Calculated properties

According to PET-MAD-S 1.6 (machine-learned potential), monoclinic ordered Sn0.25Si0.125Ge0.625 (Cm) (biaxially strained by +2% in the (001) plane) has an atomic volume of 26.0 Å³ per atom.
At the PBEsol level, half-Heusler ZrIrAs shows an atomic volume of 18.8 Å³ per atom.
At the r2SCAN0 level, monoclinic Cd2Sn3O8 (C2/m) (at 3 GPa) shows an atomic volume of 13.0 Å³ per atom.
At the rev-vdW-DF2 level, trigonal ordered MoS0.5SeTe0.5 (P3m1) shows an atomic volume of 20.9 Å³ per atom.
According to PBEsol, KNaLiVTe4 (I-4) has an atomic volume of 32.9 Å³ per atom.
At the rVV10 level, rhombohedral TiF (titanium(I) fluoride) (R-3m) shows an atomic volume of 13.4 Å³ per atom.
At the LDA level, LiTiNO (P-6m2) shows an atomic volume of 9.7 Å³ per atom.
At the r²SCAN level, tetragonal NaTaAs2 (I-42d) shows an atomic volume of 29.3 Å³ per atom.
At the MS-B86bl level, trigonal SrMgS2O8 (P-3m1) shows an atomic volume of 13.8 Å³ per atom.
According to HSE06, Y2PdTe (R3m) has an atomic volume of 27.3 Å³ per atom.
According to PET-OMat-S (machine-learned potential), tetragonal CaWS4 (I4_1/a) has an atomic volume of 24.6 Å³ per atom.
According to HSE06, hexagonal MnGa2 (P6/mmm) has an atomic volume of 17.1 Å³ per atom.
According to PET-OMat-S (machine-learned potential), rhombohedral NiAl4 (R-3m) has an atomic volume of 14.8 Å³ per atom.
At the PET-OMat-S (machine-learned potential) level, tetragonal ordered Ta0.5Nb2.5Ru (I4/mmm) shows an atomic volume of 17.2 Å³ per atom.
According to PET-MAD-S 1.6 (machine-learned potential), hexagonal ordered Fr3SI0.5Br0.5 (P-6m2) has an atomic volume of 54.9 Å³ per atom.
At the PET-OMat-S (machine-learned potential) level, hexagonal SrLiAs (P6_3/mmc) shows an atomic volume of 24.0 Å³ per atom. As measured, SrLiAs (Pnma) has a volume of 23.13 Å³/atom (295 K, diffraction).